{"formula": "Mo2S3Se", "sg": "Pm, #6", "case": "2D sheet, 2 layers", "xc": "DFT (r2SCAN)", "calculated band gap [eV]": 1.07, "measured": "Mo2S3Se (alloy, P63/mmc): optical gap 1.79 eV (1 layer, photoluminescence)"}
{"formula": "Ga4SbP3", "sg": "P-43m", "xc": "DFT-PBE", "modulus of rigidity (Hill average) [GPa]": 43.21, "Young's modulus (Voigt–Reuss–Hill average) [GPa]": 106.2, "E_mix (ref. GaSb and GaP, both F-43m) [meV per atom]": 62.51, "VRH Poisson's ratio": 0.230, "estimated Vickers hardness (empirical correlation) [GPa]": 6.525, "longitudinal acoustic velocity (polycrystalline average) [km s⁻¹]": 5.251}
{"formula": "AlGaN2", "sg": "P3m1, #156", "case": "(11-20)-oriented surface, 6.3 Å film", "xc": "DFT-PBE", "surface energy γ [J m-2]": 1.88}
{"formula": "Sn2PtS4Se2", "sg": "P3m1, #156", "case": "As_Se (next to 3 Pt), 1 in 8", "xc": "PBE+D3(BJ)", "remark": "doubtful: the moment doesn't fit the electron count, so bands are partly filled on this k-mesh", "total magnetization of the cell [Bohr magnetons]": 0.782, "highest spin magnetic moment among all atomic sites [Bohr magnetons]": 0.112}
{"formula": "Sc2Zn2AlInO8", "sg": "Cm", "xc": "DFT-PBEsol", "crystallographic density D_x [g/cm³]": 4.912, "avg. NN distance r_NN [Å]": 1.977, "unit cell dimension a [Å]": 17.52, "lattice parameter b [Å]": 3.314, "c-axis length [Å]": 5.751, "cell angle beta (conventional cell) [deg]": 96.70}
{"formula": "tantalum disulfide", "sg": "R-3m, #166", "case": "2D sheet, 5 layers", "xc": "DFT-PBE", "density of electronic states g(E) within roughly 0.2 eV on either side of the Fermi level [states/eV per atom]": 0.474}
{"formula": "HfSn2S5Se", "sg": "P3m1, #156", "case": "Te_Se, 1 in 4", "xc": "r2SCAN+D3(BJ)", "unit cell dimension a [Å]": 3.690, "c-axis length [Å]": 18.08, "doped-site bond distance d_avg, averaged over the 3 nearest neighbours [Å]": 2.839, "volume change per atom [%]": 1.329}
{"formula": "BiSbS3", "sg": "R3m, #160", "case": "2D sheet, 3 layers", "xc": "HSE06@PBE", "remark": "doubtful", "electron affinity [eV]": 5.16}
{"formula": "Si3C", "sg": "Imm2, #44", "case": "B_Si (site 1 of 3), 3.33% B", "xc": "DFT-PBEsol", "density of electronic states g(E) within roughly 0.4 eV on either side of the Fermi level [states/eV per atom]": 0.137}
{"formula": "HfTaNbC3", "sg": "P3m1", "case": "(11-20) surface, 6.4 Å film", "xc": "DFT (r2SCAN)", "WF [eV]": 3.86}
{"formula": "PbSnO2", "sg": "P4mm, #99", "case": "2D sheet, 3 layers", "xc": "rev-vdW-DF2", "remark": "doubtful", "ionization potential [eV]": 2.23}
{"formula": "InGa5Te6", "sg": "Cm, #8", "case": "2D sheet, 1 layer", "xc": "DFT (LDA)", "electron affinity [eV]": 4.09}
{"formula": "Ca4HfZr3Te12", "sg": "P-1", "xc": "DFT-PBEsol", "E_mix (ref. CaHfTe3 and CaZrTe3, both Pnma) [meV per atom]": -0.101}
{"formula": "alpha-quartz germanium dioxide", "sg": "P3221, #154", "case": "(0001)-oriented surface, 7.7 Å film", "xc": "PBE+D3(BJ)", "ionization potential [eV]": 8.22}
{"formula": "Mg2Zn4S3Se3", "sg": "P3m1, #156", "case": "Ga_Zn (site 2 of 4), 1 in 12", "xc": "PBEsol0", "calculated maximum gap around the Fermi energy [eV]": 1.732, "calculated occupied-unoccupied gap [eV]": 0.000}
{"formula": "Sn3GeO8", "sg": "P2/m", "xc": "SevenNet-l3i5 (machine-learned potential)", "ΔH_f [eV/atom]": -1.60}
{"formula": "HgCdSe2", "sg": "P3m1, #156", "case": "(11-20)-oriented surface, 8.8 Å film", "xc": "DFT-PBE", "surface energy γ [J m-2]": 0.16}
{"formula": "lithium oxide", "sg": "Fm-3m, #225", "case": "(111)-oriented surface, 7.9 Å film", "xc": "DFT-PBEsol", "calculated lowest direct band-gap energy E_dir [eV]": 3.035}
{"formula": "WMoSe4", "sg": "P-6m2, #187", "case": "neutral Vac_Se (next to 3 W), 24-atom cell, from the pure elements", "xc": "PBE+D3(BJ)", "defect formation enthalpy ΔH_f [eV]": 3.20}
{"formula": "Li4Ti2SiGeO10", "sg": "P-4m2, #115", "xc": "DFT-PBEsol", "ΔH_f [eV/atom]": -2.62}
{"formula": "SnSi7C8", "sg": "Cm, #8", "case": "neutral Vac_C (site 8 of 8), 32-atom cell, from the pure elements", "xc": "TPSS", "remark": "doubtful: it includes the strain energy of another functional's geometry", "defect formation enthalpy ΔH_f [eV]": 2.50}
{"formula": "BaSrCaReS6", "sg": "I-4, #82", "xc": "DFT-PBE", "ΔH_f [eV/atom]": -1.26}
{"formula": "3R-MoSSe", "sg": "R3m", "xc": "hybrid DFT (HSE06)", "calculated band gap [eV]": 1.19, "measured": "MoSSe (P3m1): optical gap 1.68 eV (film, 1 layer, photoluminescence)"}
{"formula": "spinel CuAl5S8", "case": "neutral Vac_Al (6-fold site), 28-atom cell, from the pure elements", "xc": "PBE+D3", "remark": "doubtful: it includes the strain energy of another functional's geometry", "defect formation enthalpy ΔH_f [eV]": 5.12}